Calculations on baddeleyite-type HfO2 with PBE0 yield a theoretical smallest valence-to-conduction band separation at the same k-point of 6.55 eV, a theoretical E_gap with SO coupling of 6.48 eV, a theoretical density of 10.08 g cm⁻³ and an energy relative to the most stable decomposition products of -380 meV/atom. As measured, it has a smallest direct gap of 5.61 eV (monoclinic, powder, 300 K, diffuse reflectance), a band gap of 5.9 eV and a density of 10.108 g/cm³ (monoclinic, baddeleyite type, 298 K, X-ray density).
Calculations on CdMgSb4 [F222] (temperature: 300, bands: hse06, carriers: holes, doping: 19) with strained cells' stresses (r²SCAN+rVV10) yield a longitudinal (P-wave) modulus fed into AMSET of 56 GPa.